Calculated properties

formula; space group; functional; remark; highest-frequency Γ mode without LO–TO splitting [cm-1]; measured
hexagonal TaAu2 intermetallic; P6/mmm, #191; DFT (PBEsol); without LO-TO splitting; 182; -
hexagonal PdPtFe6 intermetallic; P-6m2, #187; MACE-MPA-0 (machine-learned potential); without LO-TO splitting; 202; -
calcite-type magnesium carbonate; -; DFT (PBEsol); without LO-TO splitting; 1448; highest zone-centre phonon 1446 cm⁻¹ (single crystal, Raman)
Cd5BeS3Se3; P3m1; SevenNet-l3i5 (machine-learned potential); without LO-TO splitting; 516; -
orthorhombic Hg3Ag intermetallic; Pmm2, #25; DFT (PBEsol); without LO-TO splitting; 114; -
orthorhombic AgAu4PdSn2 intermetallic; Pmm2, #25; PET-MAD-S 1.6 (machine-learned potential); without LO-TO splitting; 153; -
tetragonal Fe9Co2Pd intermetallic; P4/mmm, #123; SevenNet-0 (machine-learned potential); without LO-TO splitting; 279; -
CaGaP2O8; C2/m; MACE-MPA-0 (machine-learned potential); without LO-TO splitting; 956; -
trigonal Ni2RhAl3 intermetallic; P3m1, #156; DFT (PBEsol); without LO-TO splitting; 376; -
AuAlO2; Pna21; MACE-MPA-0 (machine-learned potential); without LO-TO splitting; 784; -
tetragonal potassium tantalum selenide K3TaSe4; I-42m, #121; DFT-LDA; without LO-TO splitting; 287; -
monoclinic Au2HgSiS3Se; Cm, #8; DFT (PBEsol); without LO-TO splitting; 494; -